When Al3As2Sb in P3m1 (+1.5% uniaxial strain along [1-100]) is calculated with PBE0@PBE, the theoretical E_g (direct) is 1.571 eV. When ordered Ga0.5Al0.5P0.5Sb0.5 in R3m (-1% biaxial strain in the (0001) plane) is calculated with DFT-PBEsol, the theoretical E_g (direct) is 0.281 eV. We ran HSE06@PBE on CsBrF in I4/mmm (+0.75% biaxial strain in the (001) plane) and found that its theoretical E_g (direct) is 3.921 eV. We ran GW (G₀W₀@PBE) on ordered PbZr0.5Ti0.5O3 in P4mm (-3% uniaxial strain along [001]) and found that its theoretical E_g (direct) is 3.593 eV. When Na3AsS4 (sodium thioarsenate) in P-421c (-2.4% biaxial strain in the (100) plane) is calculated with HSE06@PBE, the theoretical E_g (direct) is 2.433 eV. We ran HSEsol on a sheet of GeC and found that its theoretical E_g (direct) is 2.846 eV. Experimentally, BaTiO3 (P4mm) has a smallest direct gap of 3.05 eV (298 K, optical absorption). We ran r²SCAN0 on rhombohedral barium titanate and found that its theoretical E_g (direct) is 5.585 eV. We ran hybrid DFT (HSE06) on ordered Hf0.5Zr0.5GeO4 in Amm2 and found that its theoretical E_g (direct) is 2.643 eV. We ran hybrid DFT (HSE06) on cubic lead titanate in Pm-3m (started as Pm-3m) and found that its theoretical E_g (direct) is 2.705 eV. We ran revPBE on GaBiO3 in R-3c and found that its theoretical E_g (direct) is 2.525 eV. Measurements on unstrained AlN (wurtzite, P63mc) find a band gap of 6.2 eV (298 K). We ran HSE06@PBE on wurtzite AlN in P63mc (+1.5% biaxial strain in the (0001) plane) and found that its theoretical E_g (direct) is 5.068 eV. Experiment gives MgSiN2 (Pna21) a smallest direct gap of 6.35 eV (film, optical transmittance). We ran HSE06@PBE on chalcopyrite magnesium silicon nitride in I-42d (at 5 GPa) and found that its theoretical E_g (direct) is 4.977 eV. We ran HSE06@PBE on Ga5AlAs6 in Pmm2 and found that its theoretical E_g (direct) is 1.446 eV. When GeSi2N4 in Pm (at 15 GPa) is calculated with B3LYP, the theoretical E_g (direct) is 6.082 eV. In the lab, Ga2O3 (α (corundum), R-3c) at ambient pressure shows a smallest direct gap of 5.3 eV. We ran HSE06@PBE on alpha-gallium oxide in R-3c (at 15 GPa) and found that its theoretical E_g (direct) is 5.328 eV. When a free-standing 2D crystal of ZrS2 (zirconium disulfide) is calculated with HSE06@PBE, the theoretical E_g (direct) is 2.896 eV. We ran DFT (r2SCAN) on SnCSi2O8 in Imm2 (at 5 GPa) and found that its theoretical E_g (direct) is 3.471 eV. When ordered Mg0.25Cd0.5Zn0.25S in P3m1 is calculated with HSE06@PBE, the theoretical E_g (direct) is 2.636 eV. In the lab, HfO2 (monoclinic, P21/c) at ambient pressure shows a smallest direct gap of 5.61 eV (powder, 300 K, diffuse reflectance). When cubic hafnium oxide in Fm-3m (at 9 GPa) is calculated with GW (G₀W₀@PBEsol), the theoretical E_g (direct) is 5.437 eV. When ordered WS1.5Se0.5 in P3m1 is calculated with HSE06@PBE, the theoretical E_g (direct) is 2.003 eV. When HfZr2S6 in P-3m1 (+1.5% shear strain between [1-100] and [11-20]) is calculated with HSE06@PBE, the theoretical E_g (direct) is 2.615 eV. In experiments on ZrO2 (monoclinic, P21/c), the smallest direct gap is 5.3 eV (electron energy loss spectroscopy). When anatase-type ZrO2 in I41/amd is calculated with GW (G₀W₀@PBEsol), the theoretical E_g (direct) is 6.036 eV. Experimentally, unstrained GaPO4 (P3121) has a band gap of 7.1 eV. We ran DFT-PBE on α-GaPO4 in P3121 (+2.4% biaxial strain in the (0001) plane) and found that its theoretical E_g (direct) is 4.947 eV. We ran HSE06+D4 on CaZn3O4 in R3m (-3.6% uniaxial strain along [11-20]) and found that its theoretical E_g (direct) is 2.682 eV.